First-principles data

With r2SCAN+U, we obtain for orthorhombic KCrPO4 (space group Pmn21) a mass density of 2.90 g/cm3 and a ΔE vs. competing phases of 66 meV atom⁻¹.

With HSE, we obtain for hexagonal W2MoTe6 (space group P-62m) a calculated E_g of 1.39 eV.

With r²SCAN, we obtain for orthorhombic W2Re2Os2BeB2 (space group Pbcn) a rigidity modulus of 166 GPa and an elastic modulus of 433 GPa.

Calculations on tetragonal LiCuSe (space group P4/nmm) with HSE yield an E_form of -0.83 eV/atom.

With HSE, we obtain for trigonal ordered ZrI0.5Br1.5 (space group P3m1) a calculated E_g of 0.60 eV.

Calculations on FeCo3Pt (space group R3m) with r²SCAN yield a maximum local magnetic moment of 3.12 μ_B, a magnetic polarization J of 1.77 T, an unsigned degree of spin polarisation at E_F of 44 % and an energy by which FM order is favored over the best competing order of 122 meV per magnetic atom.

Calculations on MnWCl7 (space group C2/m) with r2SCAN+rVV10 yield an E_form of -1.28 eV/atom.

With PBE against the same structure, we obtain for monoclinic Sr(OH)2·H2O (space group Pm) (compare: structure) a ΔE_PBE relative to the trial's reported lower-energy structure of 20 meV atom⁻¹.

With GGA-PBE, we obtain for orthorhombic Ta3Ir2Si3 (space group Cmcm) an E_form of -0.67 eV/atom.

Calculations on rhombohedral SrUO4 with GGA-PBE yield a calculated E_g^dir of 2.21 eV.

With r2SCAN+rVV10, we obtain for Rb3FeS3 (space group P21/c) a total magnetic moment per atom of 0.00 μ_B/atom.

With r²SCAN, we obtain for Zr5OsC3 (space group P4/mmm) a mean atomic volume of 15.4 Å³/atom.

With r²SCAN, we obtain for tetragonal K2Nb5O9 (space group P4/mmm) a total magnetic moment per atom of 0.00 μ_B/atom.

Calculations on hexagonal Ta5Si4 (space group P6/mmm) with r²SCAN yield a mass density of 12.13 g/cm3, a ΔE vs. competing phases of 221 meV atom⁻¹, a cohesive energy per atom of 6.89 eV/atom and a density of states at the Fermi energy of 0.58 per eV per atom.

Calculations on monoclinic Cs2Ta3I6Cl3 (space group C2/m) with rev-vdW-DF2 yield a calculated E_g of 1.19 eV.

Calculations on tetragonal Li3Ni2In3 (space group I-42d) (non-spin-polarized) with r²SCAN yield a mean atomic volume of 15.5 Å³/atom.

Calculations on MnAlCl5 (space group C2/c) with r2SCAN+U yield a total magnetic moment per atom of 0.00 μ_B/atom.

Calculations on rhombohedral CsMnSiO4 (space group R-3m) with r2SCAN+U yield a calculated E_g of 0.00 eV.

With GGA-PBEsol, we obtain for tetragonal Ra2AgO4 (space group I4/mmm) a mean atomic volume of 16.7 Å³/atom.

Calculations on SrCu2GeS4 (space group Ama2) with GGA-PBE yield a mean atomic volume of 21.3 Å³/atom. Experimentally, SrCu2GeS4 (P32) has a volume of 20.81 Å³/atom (diffraction).

With r²SCAN, we obtain for trigonal TaGeSi (space group P3212) an E_form of -0.30 eV/atom.

With r2SCAN+rVV10, we obtain for tetragonal MnNH (space group P4/nmm) a total magnetic moment per atom of 0.00 μ_B/atom.

With r²SCAN, we obtain for monoclinic K4CrS3 (space group Cc) a mean atomic volume of 31.7 Å³/atom.

With r²SCAN, we obtain for tetragonal WMnB2 (space group I-4m2) (remark: the magnetic order is undecided) a maximum local magnetic moment of 2.20 μ_B, a magnetic polarization J of 0.00 T, an unsigned degree of spin polarisation at E_F of 0.0 % and an energy by which FM order is favored over the best competing order of -4 meV per magnetic atom.